Crystal & Symmetry & Case & Functional & Remark & Result & observed \\
\hline
Sc$_4$Co$_2$Ni & R$\bar{3}$m, #166 & - & DFT (r2SCAN) & The state that began with all its spins parallel has lost its moments, and lies 11 meV per spin above this order in r2SCAN, which is far less than parallel spins do in the model. So its spins don't follow the model, and none of these values can be relied on & mean spins by Hirshfeld partitioning (Co) 0.70 μB & - \\
Ca5Au2Sn & I4/mcm & - & DFT (r2SCAN) & - & gold electric field gradient (V$_{zz}$) -12.3 ×10²¹ V/m²; η of the EFG at Au 0.22; modulus of the gold nuclear quadrupole coupling e²Qq/h 162 MHz; highest pure quadrupole resonance frequency of gold 81.8 MHz & - \\
amorphous Cu$_{14}$P$_{18}$Zr$_{68}$ alloy & - & - & DFT (r2SCAN) & a learned potential made the glass; the density missed its lab check & mean coordination by solid-angle shells 11.823; mean bond length by solid-angle shells 3.029 Å & - \\
sulvanite Cu$_3$NbS$_4$ & P$\bar{4}$3m, #215 & with r2SCAN cell and atomic positions & G₀W₀@r2SCAN & - & theoretical band gap 2.77 eV & - \\
NaVO2F2 & P21 & Si on V's site & r2SCAN with HSE06 band edges & - & (2+/1+) CTL above the VBM 1.55 eV; (2+/1+) CTL below the CBM 2.31 eV & - \\
CrNpSe4 & P2/m & - & r2SCAN+rVV10 & - & exfoliation energy 19.1 meV/Å²; exfoliation energy 78 meV atom⁻¹; monolayer ionization energy 6.03 eV & - \\
K$_3$Au$_3$Bi$_2$ & R$\bar{3}$m, #166 & - & r2SCAN+rVV10 & - & gold electric field gradient (V$_{zz}$) -33.0 ×10²¹ V/m²; η of the EFG at Au 0.36; modulus of the gold nuclear quadrupole coupling e²Qq/h 437 MHz; highest pure quadrupole resonance frequency of gold 223 MHz & - \\
rhombohedral perovskite LaAlO$_3$ & - & Sr–N defect pair (Sr$_{La}$–N$_{O}$) & hybrid DFT (HSE06) & the host may rearrange around N_O–Sr_La(+1) & metastable (1+/0) CTL above the VBM 1.58 eV; metastable (1+/0) CTL below the CBM 3.88 eV & - \\
Rb$_2$LiVO$_4$ & Cmc2$_1$, #36 & at T = 300 K & DFT (r2SCAN) & - & lattice heat conductivity 0.97 W/mK; isotopically pure lattice thermal conductivity 0.98 W/mK; phonon thermal conductivity for a grain size of 100 nm 0.91 W/mK; lattice heat diffusivity 0.50 mm²/s; anharmonic phonon linewidth as a percentage of phonon frequency (weighted by heat capacity) 4.8 & - \\
2D heterostructure SnS$_2$/PbI$_2$ & - & - & HSE06 with a spin-orbit shift & - & theoretical band gap E$_g$ of PbI$_2$ 2.450 eV; theoretical band gap E$_g$ of SnS$_2$ 2.457 eV & - \\
BiSb3Te3S3 & Cm & electrons & r2SCAN + SOC & The undoped crystal's own electrons and holes change the coefficient by 10 μV/K or more up to 10¹⁹ per cm³ at 600 K and up to 10¹⁹ at 900 K, and the second set's often at heavier doping and lower temperature too. Those values hang on the gap, and on giving electrons and holes the same relaxation time. r2SCAN usually makes a gap too narrow. HSE06 gives these bands a gap of 0.27 eV & (PF/τ)_max (300 K) 4.6 ×10¹⁰ W/(m K² s); (PF/τ)_max (600 K) 17 ×10¹⁰ W/(m K² s); (PF/τ)_max (900 K) 31 ×10¹⁰ W/(m K² s) & - \\
Ba$_7$Bi(BO$_3$)$_6$ & R$\bar{3}$, #148 & - & hybrid DFT (HSE06) & - & theoretical direct gap E$_g$^dir 1.15 eV & - \\
LaScO$_3$ & R$\bar{3}$c, #167 & - & GW (G₀W₀@r2SCAN) & - & theoretical band gap 6.31 eV & LaScO3 (Pnma): band gap 6.0 eV (onset of optical conductivity) \\
PtAgZn$_2$ & P4/mmm, #123 & - & DFT (r2SCAN) & - & platinum electric field gradient (V$_{zz}$) 13.5 ×10²¹ V/m²; η of the EFG at Pt 0.00 & - \\
Hf3ZrO8 & P-1 & Mn on Hf's site, site 2i at 0.22 0.21 0.98, in the growth that favours it most & r2SCAN with HSE06 band edges & further charges may be stable & E$_{form}$ (E$_F$ at midgap) 0.89 eV & - \\
maricite-type AgMgVO$_4$ & - & Si at the vanadium position (Si$_{V}$), in equilibrium with the host's decomposition products & r2SCAN with HSE06 band edges & further charges may be stable & defect formation energy at the valence band maximum (q = 0) 1.25 eV; defect formation energy at the valence band maximum (q = -1) 2.30 eV & - \\
Sc$_6$Al$_2$N & Fm$\bar{3}$m, #225 & - & DFT (r2SCAN) & - & Sc root mean square displacement (1D RMSD) at 0 K 0.047 Å; Al root mean square displacement (1D RMSD) at 0 K 0.054 Å; N root mean square displacement (1D RMSD) at 0 K 0.057 Å & - \\
ZnMoTeO$_6$ & P2$_1$2$_1$2, #18 & Mo vacancy (V$_{Mo}$), under the most favorable growth conditions for the defect & r2SCAN+rVV10 with HSE06 band edges & - & E$_{form}$ (E$_F$ at midgap) 4.43 eV & - \\
Ca$_6$NiAs$_2$ & P$\bar{6}$2m, #189 & - & r2SCAN+rVV10 & - & ΔE$_f$ -0.72 eV/atom & - \\
Ca2Ag3Au4 & Fmmm & - & DFT (r2SCAN) & - & modulus of the gold nuclear quadrupole coupling e²Qq/h 253 MHz; highest pure quadrupole resonance frequency of gold 127 MHz & - \\
TiO$_2$(101) (I4$_1$/amd) deposited on PbSe(110) & - & - & r2SCAN+rVV10 with HSE06 band edges & this method missed its lab check & CBO (TiO$_2$ − PbSe) 0.00 eV & - \\
CaHg$_4$F$_{10}$ & I4/m, #87 & - & DFT (r2SCAN) & - & mercury electric field gradient (V$_{zz}$) 0.59 ×10²¹ V/m²; η of the EFG at Hg 0.94; modulus of the mercury nuclear quadrupole coupling e²Qq/h 5.49 MHz; highest pure quadrupole resonance frequency of mercury 3.12 MHz & - \\
Zr2AuSb3 & P-4m2 & 197Au Mössbauer spectrum & DFT (r2SCAN) & - & Mössbauer quadrupole splitting of gold 2.18 mm/s; gold electric field gradient (V$_{zz}$) 20.5 ×10²¹ V/m²; η of the EFG at Au 0.00 & - \\
InGaSeS$_2$ & Cmc2$_1$, #36 & - & r2SCAN+rVV10 & - & rms vibrational amplitude of Se in the a direction at 298 K 0.093 Å; √⟨u_b²⟩ of Se at 298 K 0.106 Å; u$_{rms}$,∥c(Se, 298 K) 0.106 Å; rms vibrational amplitude of S in the a direction at 298 K 0.104 Å; √⟨u_b²⟩ of S at 298 K 0.113 Å; u$_{rms}$,∥c(S, 298 K) 0.095 Å & - \\